Computed values

We ran PBEsol on cubic ZrRh3 (space group Pm-3m, no. 221) (with the lattice vectors of VRh3) (remark: without LO-TO splitting) and found that its highest Γ-point phonon frequency is 286 1/cm.

We ran MACE-MPA-0 (machine-learned potential) on zircon-type ScAsO4 (space group I41/amd, no. 141) and found that its heat of formation is -2.40 eV atom⁻¹.

When a 2D sheet of WReO6 is calculated with PBE (remark: doubtful), the DOS near EF (about ±0.2 eV) is 0.239 states/eV per atom.

We ran PBEsol on trirutile-type MgTa2O6 and found that its cell volume per atom is 11.4 Å^3/atom. As measured, it has a volume of 11.38 Å³/atom (diffraction).

We ran optB88-vdW on trigonal PbSiAs2 (space group P3m1, no. 156) and found that its heat of formation is 0.07 eV atom⁻¹.

We ran r2SCAN0 on tetragonal ordered Hf0.5Ti0.5O2 (space group P-4m2, no. 115) and found that its calculated min. direct gap is 5.011 eV.

When trigonal ordered GeS1.75Se0.25 (space group P3m1, no. 156) ((0001)-plane biaxial strain: +3%) is calculated with MACE-MPA-0+D3(BJ) (machine-learned potential), the cell volume per atom is 20.9 Å^3/atom.

We ran PBE on trigonal FePtNi (space group P3m1, no. 156) and found that its a is 2.678 Å, its c-axis length is 6.347 Å, its crystallographic density Dx is 13.04 g/cm3 and its average nearest-neighbour interatomic distance is 2.548 Å.

When ZrMoTe4 (space group P-6m2) is calculated with rVV10, the calculated band gap is 0.00 eV.

We ran PBEsol on orthorhombic TaOS (space group Cmmm, no. 65) (remark: doubtful: it includes the strain energy of another functional's geometry) and found that its heat of formation is -1.74 eV atom⁻¹.

We ran WC on orthorhombic BrF3 (space group Cmc21, no. 36) and found that its direction-averaged hole mass mh (harmonic mean) is 1.949 m_0.

When triclinic TiSi2GeO8 (space group P-1, no. 2) (16 GPa) is calculated with r2SCAN, the cell volume per atom is 8.4 Å^3/atom.

When trigonal ordered Ge0.5Si0.5C (space group P3m1, no. 156) is calculated with PBEsol, the heat of formation is 0.06 eV atom⁻¹.

When tetragonal Sr2WTeO8 (space group I-4, no. 82) is calculated with SevenNet-0 (machine-learned potential), the elastic modulus C44 is 23.35 GPa, the Voigt-Reuss-Hill Poisson ratio ν_VRH is 0.321, the polycrystalline longitudinal sound velocity is 4.164 km s⁻¹, the vt (polycrystal) is 2.137 km s⁻¹ and the θD from elastic constants is 286.0 K.

We ran PBEsol on rutile GeO2 (space group P42/mnm, no. 136) (9 GPa) and found that its a is 4.360 Å, its c-axis length is 2.869 Å, its crystallographic density Dx is 6.371 g/cm3, its average nearest-neighbour interatomic distance is 1.871 Å, its shortest center-to-vertex distance in the O coordination polyhedron is 1.871 Å and its longest O–X distance (X = first-shell neighbor) is 1.881 Å. As measured, GeO2 (C4 (rutile) type, P42/mnm) at ambient pressure has a = 4.4, c = 2.87 Å. As measured, GeO2 (tetragonal, P42/mnm) at ambient pressure has a density of 6.239 g/cm³ (298 K).

We ran PBEsol on orthorhombic Y3BiO4Se2 (space group Amm2, no. 38) ((010)-plane biaxial strain: +0.5%) and found that its direction-averaged hole mass mh (harmonic mean) is 0.580 m_0, its E_strain is 0.390 meV atom⁻¹ and its average of the two in-plane principal stresses (tension taken as positive) is 0.869 GPa.

When Na16Eu6C (space group Im-3m) is calculated with PBE+U, the magnetic moment is 1.94 Bohr magnetons per atom.

When rhombohedral Hg2Cd5S6Te (space group R3m, no. 160) is calculated with PET-OMat-S (machine-learned potential), the compression modulus is 48 GPa.

We ran PBEsol on double perovskite Ba2CaOsO6 ((111)-plane biaxial strain: -0.5%) (remark: not the ground state) and found that its DOS near EF (about ±0.2 eV) is 0.522 states/eV per atom, its spin polarisation near the Fermi level is 61.55 %, its maximum spin magnetic moment on a single atom is 1.062 μB, its E_strain is 0.533 meV atom⁻¹ and its average of the two in-plane principal stresses (tension taken as positive) is -0.978 GPa.

We ran PBE on orthorhombic FeCoMnNi (space group Pmmm, no. 47) (with the lattice vectors of FeCoPtNi) (remark: doubtful) and found that its average vF is 2.320 10⁵ m/s.

When hexagonal GaN (space group P-6m2, no. 187) is calculated with rev-vdW-DF2, the softest optical mode frequency at q = 0 (negative if unstable) is -79.96 1/cm.

When trigonal YGa4BN6 (space group P3m1, no. 156) is calculated with MACE-MPA-0 (machine-learned potential), the cell volume per atom is 11.8 Å^3/atom.

We ran PBE+D3(BJ) on trigonal Cd2AsI (space group P3m1, no. 156) and found that its softest optical mode frequency at q = 0 (negative if unstable) is 27.92 1/cm.

When rock-salt TiN (space group Fm-3m) is calculated with r2SCAN (remark: without LO-TO splitting), the highest Γ-point phonon frequency is 522 1/cm.